Computed values

Task: estimate the PBEsol result for hexagonal TaVSi (tantalum vanadium silicide) (space group P-62m).
Answer: C13 173.3 GPa, C33 255.2 GPa, C44 144.0 GPa, highest phonon frequency at q = 0 for the cell used in the calculation 465.4 cm^-1, maximum atom-resolved spin moment 0.227 Bohr magnetons and Poisson's ratio ν_H in the Hill approximation 0.294

Task: estimate the PBEsol result for BaInSnH (space group P3m1).
Answer: C13 20.37 GPa, C33 40.96 GPa, C44 31.01 GPa and Poisson's ratio ν_H in the Hill approximation 0.203

Task: estimate the PBEsol result for tetragonal TaRu2Ge (tantalum ruthenium germanide) (space group I4/mmm).
Answer: C13 218.7 GPa, C33 345.4 GPa, C44 83.39 GPa, Poisson's ratio ν_H in the Hill approximation 0.366, polycrystalline longitudinal sound velocity 5.305 km s⁻¹ and transverse acoustic velocity v_T in polycrystalline form 2.440 km s⁻¹

Q: What does PBEsol give for KHBr2 (space group P63/mmc)?
A: The C13 is 9.14 GPa, the C33 is 20.65 GPa, the C44 is 1.08 GPa, the Poisson's ratio ν_H in the Hill approximation is 0.416, the polycrystalline longitudinal sound velocity is 2.323 km s⁻¹ and the transverse acoustic velocity v_T in polycrystalline form is 0.879 km s⁻¹.

Task: estimate the HSE06 result for CrPt2Ni (space group P4/mmm).
Answer: C13 145.8 GPa, C33 286.5 GPa, C44 107.7 GPa, maximum atom-resolved spin moment 3.397 Bohr magnetons and Poisson's ratio ν_H in the Hill approximation 0.267

Q: What does PBEsol give for Fe3GaSi2 (space group P6/mmm)?
A: The C13 is 90.29 GPa, the C33 is 310.1 GPa, the C44 is 93.66 GPa, the maximum atom-resolved spin moment is 1.435 Bohr magnetons and the Poisson's ratio ν_H in the Hill approximation is 0.256.

Q: What does PBEsol give for rhombohedral Pb4SnSeTe4 (space group R-3m)?
A: The C13 is 36.24 GPa, the C33 is 67.61 GPa, the C44 is 46.88 GPa, the Poisson's ratio ν_H in the Hill approximation is 0.247, the polycrystalline longitudinal sound velocity is 3.256 km s⁻¹ and the transverse acoustic velocity v_T in polycrystalline form is 1.887 km s⁻¹.

Task: estimate the PBEsol result for WRu3 (space group I4/mmm).
Answer: C13 248.3 GPa, C33 519.0 GPa, C44 235.2 GPa, Poisson's ratio ν_H in the Hill approximation 0.267, polycrystalline longitudinal sound velocity 6.360 km s⁻¹ and transverse acoustic velocity v_T in polycrystalline form 3.588 km s⁻¹

Q: What does PBEsol give for monoclinic Pb4SnSe2Te3 (space group C2/m) (remark: doubtful: it relaxed to a cell whose proportions differ from the given one's by over 8%)?
A: The C13 is 37.52 GPa, the C33 is 68.85 GPa, the C44 is 46.84 GPa, the Poisson's ratio ν_H in the Hill approximation is 0.253, the polycrystalline longitudinal sound velocity is 3.283 km s⁻¹ and the transverse acoustic velocity v_T in polycrystalline form is 1.889 km s⁻¹.

Q: What does PBEsol give for HfPtPd2 (space group I4/mmm)?
A: The C13 is 171.6 GPa, the C33 is 297.6 GPa, the C44 is 113.2 GPa, the Poisson's ratio ν_H in the Hill approximation is 0.317, the polycrystalline longitudinal sound velocity is 4.647 km s⁻¹ and the transverse acoustic velocity v_T in polycrystalline form is 2.408 km s⁻¹.

Q: What does PBEsol give for trigonal InAl3As3Sb (space group P3m1)?
A: The C13 is 32.47 GPa, the C33 is 127.3 GPa, the C44 is 25.34 GPa, the Poisson's ratio ν_H in the Hill approximation is 0.283, the hardness (Vickers, empirical estimate) is 4.750 GPa and the polycrystalline longitudinal sound velocity is 4.866 km s⁻¹.

Task: estimate the PBEsol result for Li2CdSiS4 (space group I-4).
Answer: C13 37.88 GPa, C33 58.53 GPa, C44 25.90 GPa, Poisson's ratio ν_H in the Hill approximation 0.321, polycrystalline longitudinal sound velocity 4.806 km s⁻¹ and transverse acoustic velocity v_T in polycrystalline form 2.470 km s⁻¹

Task: estimate the PBEsol result for tetragonal intermetallic Fe2IrAl3 (space group P4/mmm).
Answer: C13 144.1 GPa, C33 340.9 GPa, C44 148.2 GPa, maximum atom-resolved spin moment 0.641 Bohr magnetons, Poisson's ratio ν_H in the Hill approximation 0.248 and polycrystalline longitudinal sound velocity 6.544 km s⁻¹

Task: estimate the PBEsol result for tetragonal CuFeSb (copper iron antimonide) (space group P4/nmm).
Answer: C13 76.03 GPa, C33 211.0 GPa, C44 48.72 GPa, maximum atom-resolved spin moment 2.289 Bohr magnetons, Poisson's ratio ν_H in the Hill approximation 0.311 and polycrystalline longitudinal sound velocity 4.601 km s⁻¹
As measured, CuFeSb (P4/nmm) has an ordered moment of 1.5 μB (for Fe, neutron powder diffraction).

Task: estimate the LDA result for hexagonal Fe6AlGaSi4 (iron aluminum gallium silicide) (space group P6/mmm).
Answer: C13 101.7 GPa, C33 343.0 GPa, C44 99.32 GPa, highest phonon frequency at q = 0 for the cell used in the calculation 495.2 cm^-1, maximum atom-resolved spin moment 1.380 Bohr magnetons and spin-orbit-induced magnetic anisotropy energy (positive for an easy axis) 0.123 meV per atom

Task: estimate the PBEsol result for tetragonal intermetallic Ca2YAg (space group P4mm).
Answer: C13 20.02 GPa, C33 48.99 GPa, C44 19.00 GPa, Poisson's ratio ν_H in the Hill approximation 0.256, polycrystalline longitudinal sound velocity 3.856 km s⁻¹ and transverse acoustic velocity v_T in polycrystalline form 2.208 km s⁻¹